DFT results

Crystal & Space group & Functional & Mean atomic volume [Å³/atom] & expt. \\
\hline
HfIr2 & I41/amd, No. 141 & r²SCAN+rVV10 & 15.8 & - \\
kesterite-type Ag2ZnGeS4 & - & DFT-r2SCAN & 21.5 & - \\
Pd5ZnAs & P4/mmm & DFT-r2SCAN & 15.4 & - \\
Sr3Lu4O9 & R32 & r²SCAN+rVV10 & 15.2 & - \\
FeIrBr6 & P-31c, No. 163 & r²SCAN+U+rVV10 & 26.6 & - \\
Fe5Ni4 & I4/mmm, No. 139 & DFT-r2SCAN & 11.3 & - \\
Hf2CuGe2 & C2/m, No. 12 & DFT-r2SCAN & 16.7 & - \\
Sr2CuO2Br & R-3m & DFT-HSE06 & 22.4 & volume = 22.21 Å³/atom (diffraction) \\
Na6MgCl8 & Fm-3m, No. 225 & DFT-r2SCAN & 23.1 & - \\
Ca2Cu6As5 & C2/m, No. 12 & DFT-r2SCAN & 17.0 & - \\
Si3Te4 & R-3m & r²SCAN+D4 & 25.6 & - \\
Co3Ir & Pm-3m, No. 221 & DFT-r2SCAN & 12.1 & - \\